YbTl (Pm-3m): theory against experiment

Volume
- calculated, r2SCAN meta-GGA: 27.43 Å³/atom
- lab: 28.00 Å³/atom (diffraction)